A sheet of In2Ga2S3Se (Cm) (1 layer) was studied in SCAN (remark: doubtful: it includes the strain energy of another functional's geometry), where its heat of formation equals -0.66 eV atom⁻¹.

A neutral In vacancy ($\mathrm{V_{In}}$) (site 2 of 4) in In$_4$Ga$_3$P$_6$As (Cm, No. 8) (42 atoms per supercell) was studied in PBEsol, where its maximum local spin moment equals 0.190 Bohr magnetons.

The (100) surface of La2YNi (Pnma) (10.4 Å film) was studied in MACE-MPA-0 (machine-learned potential), where its E$_{surf}$ equals 0.90 J/m^2.

Within LDA, a (101)-oriented surface of Pd$_5$Ni (P4/mmm, No. 123) (d$_{slab}$ = 10.6 Å) is found to have a calculated energy gap of 0.00 eV.

Within HSE06, a Te substitutional on S ($\mathrm{Te_{S}}$) (2-fold site) in CuPS$_3$ (P4$_2$/mnm, No. 136) (1/24 substitution) is found to have a calculated largest energy gap near the Fermi level of 1.823 eV and a calculated energy gap between occupied and unoccupied states of 1.823 eV. In the lab, undoped CuPS3 (P42/mnm) shows a band gap of 2.2 eV (298 K, UV-vis diffuse reflectance).

Within SevenNet-l3i5 (machine-learned potential), Ti$_2$W$_2$CrMoCo$_{10}$ (Imm2, No. 44) is found to have a heat of formation of -0.18 eV atom⁻¹.

A P substitutional on Se ($\mathrm{P_{Se}}$) (next to 3 Cd and 1 Zn) in Cd$_2$HgZn$_2$Se$_5$ (R3m, No. 160) (1/20 substitution) was studied in r2SCAN (remark: doubtful: the moment doesn't fit the electron count, so bands are partly filled on this k-mesh), where its total magnetization of the cell equals 0.556 Bohr magnetons and its maximum local spin moment equals 0.186 Bohr magnetons.

A (110)-oriented surface of FeRh$_2$In (Fm$\bar{3}$m, No. 225) (d$_{slab}$ = 6.5 Å) was studied in r2SCAN+rVV10, where its magnetic moment per atom equals 1.14 Bohr magnetons per atom.

Within PBEsol, a neutral S vacancy ($\mathrm{V_{S}}$) in PtRh$_2$S$_4$ (I4$_1$/amd, No. 141) (28 atoms per supercell) is found to have a density of states N(E) averaged over approximately E$_F$ ± 0.4 eV of 0.540 states/eV per atom.

Within EAM (force field), Fe$_2$Ni$_5$ (C2/m, No. 12) (remark: without LO-TO splitting) is found to have a highest Γ-point phonon frequency of 439 1/cm.

AgZn$_2$Ga (P4/mmm, No. 123) was studied in LDA (remark: doubtful), where its Fermi-surface average of v$_F$ equals 10.04 10⁵ m/s.

TaPt4 (I4/m) was studied in r2SCAN+SOC, where its density of states N(E) averaged over approximately E$_F$ ± 0.2 eV equals 0.867 states/eV per atom.

A (101)-oriented surface of CaNi$_2$Cu$_4$ (I4/mmm, No. 139) (d$_{slab}$ = 3.8 Å) was studied in MACE-MPA-0 (machine-learned potential), where its E$_{surf}$ equals 1.38 J/m^2.

Within HSE06, neutral antisite Ga on the In sublattice in ordered In0.2Ga0.2Al0.6N (Imm2) (50-atom supercell) is found to have a mean outward NN displacement Δr around the defect of -0.151 Å and a maximum atomic displacement in the host lattice of 0.151 Å.

V$_3$Cr$_5$ (P4/mmm, No. 123) was studied in r2SCAN+rVV10, where its density of states N(E) averaged over approximately E$_F$ ± 0.2 eV equals 0.593 states/eV per atom.

Within PET-OMat-S (machine-learned potential), Hf$_8$Co$_4$CuRh$_3$ (I4/mmm, No. 139) is found to have a heat of formation of -0.53 eV atom⁻¹.